Calculated properties

- MnNi (P-6m2): DFT-PBEsol (remark: not the ground state; doubtful) density of states within about 0.2 eV of the Fermi level 1.512 states/eV per atom, mean Fermi velocity 2.681 10⁵ m/s
- SnSiO4 (Cmmm), shear strain of +6.75% between the [001] and [010] directions: r2SCAN+D3(BJ) static dielectric constant 13.0
- CoPd3Ni2 (Amm2): DFT-PBEsol lattice constant a 4.297 Å, lattice constant b 2.644 Å, lattice constant c 13.45 Å, density 10.77 g/cm³, mean distance to the nearest neighbour 2.541 Å, shortest distance from Pd to its first shell of neighbours 2.526 Å
- In3GaO6 (R-3), R-3-type order, 50% pairs of dissimilar atoms: DFT-PBE volume 12.4 Å³ per atom
- CoPt2Ni2Si4 (P3m1), uniaxial strain ∥ [0001]: -0.5%: SevenNet-0 (machine-learned potential) energy relative to the unstrained cell 0.159 meV/atom, uniaxial stress, positive in tension -0.790 GPa
- bismuth chromite (BiCrO3) (R32), uniaxial strain ∥ [0001]: -2%: PBE0 largest spin moment on one atom 2.469 μB [experiment: unstrained BiCrO3 (monoclinic distorted perovskite, C2/c): ordered moment 2.55 μB (powder, for Cr, neutron diffraction)]
- KLi2CuS2 (P-6m2): DFT-r2SCAN computed band gap 0.18 eV
- Zn3Se2Te (P6_3mc): DFT-r2SCAN density 5.405 g/cm³, mean distance to the nearest neighbour 2.484 Å, lattice constant a 4.109 Å, lattice constant c 20.24 Å, mean distance from the Zn site to its 4 nearest neighbours 2.523 Å
- CdZn3Se3Te (Cm), uniaxial strain ∥ [010]: -3.6%: DFT-PBEsol (remark: doubtful: the gap is so narrow that the bands may be crossed or inverted) computed smallest direct gap 0.070 eV
- MgScPtSi (P63mc), -1.5% uniaxial strain along [1-100]: revPBE density of states within about 0.2 eV of the Fermi level 0.302 states/eV per atom
- ZnPb3O4 (P4mm), uniaxial strain ∥ [100]: +1%: r2SCAN+rVV10 computed band gap 1.81 eV
- Al2NP (P3m1), -1.5% biaxial strain in the (0001) plane: DFT-r2SCAN volume 14.6 Å³ per atom
- LiO3Cl (P2_1/m): TPSS (remark: doubtful: it includes the strain energy of another functional's geometry) formation energy -0.56 eV per atom [experiment: LiO3Cl (phase not stated): formation enthalpy -369 kJ/mol, or -0.7649 eV/atom (298 K)]
- Hf2ZrSe6 (P-3m1), biaxial ε∥ = -0.8%, (0001) plane: PBE+D3(BJ) strain normal to the (0001) plane 0.303 %
- zinc blende silicon carbide: DFT-r2SCAN (remark: doubtful: it includes the strain energy of another functional's geometry) formation energy -0.36 eV per atom [experiment: formation enthalpy -65.3 kJ/mol (cubic, beta, 298.15 K)]
- zinc-blende GaSb (F-43m), at 2 GPa: DFT-HSE06 (remark: doubtful: the step to a band edge, which was taken from another method's bands, may not hold here) computed band gap 1.15 eV [experiment: GaSb (zincblende, F-43m) at ambient pressure: band gap 0.75 eV (300 K, direct)]
- calcite-type iron borate, uniaxial strain ∥ [0001]: -0.8%: DFT-r2SCAN (remark: not the ground state) largest spin moment on one atom 4.211 μB, energy relative to the unstrained cell 0.434 meV/atom, uniaxial stress, positive in tension -1.576 GPa [experiment: unstrained FeBO3 (R-3c): ordered moment 4.7 μB (for Fe, 77 K)]
- La5AlO9 (P3m1): DFT-PBEsol mean electron effective mass 0.84 electron masses
- CuGaSSe (Cc), (100) in-plane biaxial strain of +2.4%, no out-of-plane cell relaxation: RPBE (remark: doubtful: the gap is so narrow that the bands may be inverted) mean electron effective mass 0.07 electron masses
- Pb3CGe2 (I-4m2): DFT (LDA) density of states within about 0.2 eV of the Fermi level 0.289 states/eV per atom, shear modulus (Hill average) 18.57 GPa, Young's modulus (Hill average) 50.04 GPa, elastic constant C11 74.33 GPa, elastic constant C12 45.74 GPa, elastic constant C13 44.85 GPa
- CdZnSSe (P3m1): rSCAN mean electron effective mass 0.14 electron masses
- Mg2SeTe (R3m): DFT-PBEsol density 3.579 g/cm³, mean distance to the nearest neighbour 2.628 Å, lattice constant a 4.370 Å, lattice constant c 21.48 Å, mean distance from the Mg site to its 4 nearest neighbours 2.683 Å
- InGaPAs (P3m1), biaxial ε∥ = +0.5%, (11-20) plane: DFT-PBEsol volume 24.2 Å³ per atom
- BaSrSnTiO6 (Pmm2): DFT-PBEsol volume 13.1 Å³ per atom